DFT results

ScGaO3 in R-3, (11-20) surface, 5.2 Å film
functional: PBE
E_vac − E_CBM: 3.72 eV

monoclinic CdBiO2Br in P21/m, (010) slab, slab thickness = 8.4 Å
functional: r2SCAN+D4
remark: doubtful: it includes the strain energy of another functional's geometry
surface energy σ: 0.60 J/m²

hexagonal Zr5AsSb3 in P63/mcm
functional: PBE
remark: doubtful: it includes the strain energy of another functional's geometry
formation energy: -0.81 eV/atom

fluorite-type CoSi2 in Fm-3m, (111) surface, 15.3 Å film
functional: PBEsol
average nearest-neighbor distance: 2.288 Å
film thickness measured between the outermost atomic centers: 13.62 Å
shortest interatomic distance d_min: 2.269 Å

monoclinic HfTi3N4 in C2/m
functional: PBE
DOS within ~0.2 eV of E_F: 0.404 states/eV per atom

ScAlZnO4 in R3m
functional: WC
effective mass of electrons: 0.40 mₑ

orthorhombic CoNiSi2 in Pmc21, (010) slab, slab thickness = 5.8 Å
functional: LDA
DOS within ~0.2 eV of E_F: 0.782 states/eV per atom

ScTeCl, free-standing 2D crystal, biaxially strained in-plane by +1%
functional: PBE
remark: doubtful
VBM depth below vacuum: 4.79 eV

monoclinic Ni3Sn2Sb2 in C2/m
functional: MACE-MPA-0 (machine-learned potential)
G_Hill: 43.28 GPa
Young's modulus (Voigt–Reuss–Hill average): 112.3 GPa
Poisson's ratio ν_H in the Hill approximation: 0.297
isotropic aggregate V_P: 4.223 km s⁻¹
polycrystalline shear wave velocity: 2.267 km s⁻¹
Debye temperature Θ_D from the average sound velocity: 284.9 K

2H-PbI2 in P-3m1, free-standing 2D crystal, 1L
functional: PBE+D3(BJ)
effective mass of electrons: 0.27 mₑ

orthorhombic ScAlPAs in Pmn21, (100) slab, slab thickness = 6.1 Å
functional: HSEsol
calculated minimum vertical band gap: 1.496 eV

hexagonal TaMoN2 in P63/mmc
functional: PBE
remark: doubtful: the cell's symmetry or starting geometry may have kept it from a lower structure
DOS within ~0.4 eV of E_F: 0.275 states/eV per atom

rock-salt CaO in Fm-3m, (110) surface, 13.7 Å film
functional: r2SCAN
VBM depth below vacuum: 3.79 eV

hexagonal ZrTiN2 in P-6m2
functional: PBEsol
DOS within ~0.2 eV of E_F: 0.273 states/eV per atom

triclinic Mo3Se2S4 in P1
functional: PBE+D3(BJ)
ρ_calc: 5.857 g/cm^3
average nearest-neighbor distance: 2.426 Å
a: 5.527 Å
unit cell dimension b: 5.529 Å
c-axis length: 6.403 Å
Se–neighbour distance averaged over the 3 closest atoms: 2.529 Å

tetragonal InLiO in P4/mmm, (110) slab, slab thickness = 10.4 Å
functional: PBE
E_vac − E_F: 3.92 eV

black orthorhombic CsPbI3, (010) slab, slab thickness = 4.9 Å
functional: WC
remark: doubtful: it includes the strain energy of another functional's geometry
surface energy σ: 0.15 J/m²

Sb3GaSe4Te2, free-standing 2D crystal
functional: HSEsol
remark: doubtful
E_vac − E_CBM: 4.71 eV

hexagonal SnMo3S8 in P-6m2
functional: PBE+D3(BJ)
a: 3.258 Å
c-axis length: 23.94 Å

BaCd2CSe in P3m1, neutral Se-on-Cd antisite (7-fold site), under -1% of biaxial strain in the (0001) plane (on the ordered crystal's own axes), 30-atom cell
functional: PBE
total spin moment m_s of the cell: 2 μB
highest spin moment of any atom: 0.543 μB

monoclinic Sn2Sb2SeTe4 in Cm, (010) slab, slab thickness = 12.2 Å
functional: PBE
calculated E_g: 0.32 eV

HfZrTiGeO8 in I-4, neutral F interstitial, 24-atom cell, from the pure elements
functional: PBE
remark: doubtful: it includes the strain energy of another functional's geometry
ΔE_f: 1.62 eV

trigonal AlBN2 in P3m1, (11-20) slab, slab thickness = 8.6 Å
functional: HSE06
E_vac − E_CBM: 1.97 eV

monoclinic Ba2LaSbO6 in C2/m, (010) slab, slab thickness = 9.1 Å
functional: rev-vdW-DF2
E_vac − E_CBM: 3.59 eV

orthorhombic ZrGeO4 in Pmn21
functional: MACE-MPA-0 (machine-learned potential)
max. Γ phonon freq. (computed cell): 926.1 cm-1

rhombohedral NaYbS2 in R-3m, (11-20) slab, slab thickness = 3.9 Å
functional: HSE06
remark: 4f levels left out
calculated minimum vertical band gap: 4.045 eV

zincite (ZnO), (10-10) slab, slab thickness = 5.7 Å
functional: PBE+D4
E_vac − E_CBM: 4.58 eV
experiment: electron affinity 4.6 eV ((10-10) face)

tetragonal Cd2ZnTe3 in I-4m2
functional: HSE06@PBE
calculated minimum vertical band gap: 1.384 eV

monoclinic Mo3S4Te2 in Cm, free-standing 2D crystal, 2-layer slab
functional: PBE+D3(BJ)
remark: doubtful
VBM depth below vacuum: 3.84 eV

Si-III, (110) slab, slab thickness 4.7 Å, H-passivated
functional: PBEsol
VBM depth below vacuum: 5.00 eV

tetragonal NiAgCu2Al2 in P4mm, Au atom occupying a Ni lattice site, 1-in-4 replacement
functional: PBE
DOS within ~0.4 eV of E_F: 0.291 states/eV per atom

monoclinic MgCdZnO3 in P21/m
functional: PBEsol
hole effective mass m_h* harmonically averaged over directions: 0.901 mₑ
G_Hill: 60.21 GPa
Young's modulus (Voigt–Reuss–Hill average): 160.1 GPa
Poisson's ratio ν_H in the Hill approximation: 0.330
isotropic aggregate V_P: 6.062 km s⁻¹